First-principles data

In experiments on Tl3AsSe3 (R3m), a = 9.8, c = 7.08 Å. Tl3AsSe3 (R3m) was studied in r2SCANh, where its cell parameter a equals 10.059 Å and its c equals 7.227 Å.
In experiments on Ni2TiAl (Fm-3m), a = 5.87 Å. Ni2TiAl (Fm-3m) was studied in B3LYP, where its cell parameter a equals 5.897 Å.
When Ba6Ge25 (P4132) is measured, a = 14.563 Å (298 K, XRD). Ba6Ge25 (P4132) was studied in PBE+D3, where its cell parameter a equals 14.564 Å.
Experimentally, BiOCl (P4/nmm) has a = 3.883, c = 7.347 Å (tetragonal). tetragonal BiOCl (P4/nmm) was studied in r2SCANh, where its cell parameter a equals 3.882 Å and its c equals 7.580 Å.
Experiment gives YAl3(BO3)4 (R32) a = 9.295, c = 7.243 Å (huntite type, single crystal, X-ray diffraction). YAB (YAl3(BO3)4) was studied in PBE0, where its cell parameter a equals 9.270 Å and its c equals 7.235 Å.
When CoS2 (Pa-3) is measured, a = 5.535 Å. Within vdW-DF2, pyrite CoS2 is found to have a cell parameter a of 5.748 Å.
When LuAg2 (I4/mmm) is measured, a = 3.628, c = 9.113 Å (MoSi2 type). Within DFT (PBEsol), LuAg2 (I4/mmm) is found to have a cell parameter a of 3.602 Å and a c of 9.015 Å.
Measurements on Cs2CdGe3S8 (P212121) find a = 7.419, b = 12.51, c = 17.084 Å (293 K, diffraction, on the paper's own axes). Cs2CdGe3S8 (P2_12_12_1) was studied in revPBE+D3, where its cell parameter a equals 7.418 Å, its lattice parameter b equals 12.210 Å and its c equals 17.105 Å.
When LiClO4 (Pnma) is measured, a = 8.645, b = 6.851, c = 4.825 Å (173 K, diffraction, on the paper's own axes). Within optB88-vdW, LiClO4 (Pnma) is found to have a cell parameter a of 8.702 Å, a lattice parameter b of 6.756 Å and a c of 4.817 Å.
In experiments on Li2O (Fm-3m), a = 4.628 Å (antifluorite). alpha-Li2O was studied in DFT (PBEsol), where its cell parameter a equals 4.583 Å.
BaTi5O11 (P2_1/c) was studied in r2SCAN meta-GGA, where its cell parameter a equals 7.545 Å, its lattice parameter b equals 14.091 Å, its c equals 9.939 Å and its β angle equals 130.28 degrees.
Experimentally, HoNiSb (F-43m) has a = 6.262 Å (MgAgAs type (half-Heusler)). Within optB88-vdW, HoNiSb (F-43m) is found to have a cell parameter a of 6.321 Å.